formula, space group, case, theory, remark, result, experiment
Cu3Co2Mo3, R32, -, MACE-MPA-0 (machine-learned potential), -, V/N 13.3 Å3/atom, -
LiO (dilithium peroxide), Fm-3m, -, TM, -, V/N 8.0 Å3/atom, LiO (P63/mmc): volume = 8.47 Å³/atom (diffraction)
Al8N4AsP3, Cm, uniaxial strain ε = +1.5% along [010], BLYP, -, theoretical min. direct gap 0.244 eV, -
WTa2N3, P-6, cell parameters taken from Ta2NbN3, GGA-PBEsol, -, density of states within about 0.2 eV of the Fermi energy 0.378 states/eV per atom, -
Ba5Mg, C2/m, -, PET-OMat-S (machine-learned potential), without LO-TO splitting, top zone-centre optical mode 148 cm^-1, -
GaIn4As5, I-4, -, r²SCAN, doubtful: the gap is so narrow that the bands may be inverted, hole eff. mass (directional harmonic avg.) 0.040 m_e, -
Ga2PbZnBa, Imm2, -, DFT-LDA, -, formation energy -0.37 eV per atom, -
alpha-divanadium pentoxide, -, -, PET-OMAD-S+D3(BJ) (machine-learned potential), doubtful: it relaxed to a cell whose proportions differ from the given one's by over 8%, V/N 12.1 Å3/atom, volume = 12.91 Å³/atom (diffraction)
SnCuPd2, Pmmm, -, MS0, doubtful: it includes the strain energy of another functional's geometry, ΔE relative to Pmma 3.13 meV/atom, -
C7H8Se, P2_1, under 2 GPa, HSE06+D3(BJ), -, V/N 9.2 Å3/atom, -
SnHf2, I4/mmm, -, HSE, -, B_0 119 GPa, -
MoMgN2, P6_3/mmc, (0001) in-plane biaxial strain of -1.5%, GGA-PBEsol, -, hole eff. mass (directional harmonic avg.) 0.438 m_e; energy relative to the unstrained structure 9.950 meV/atom; mean in-plane stress (negative in compression) -11.16 GPa, -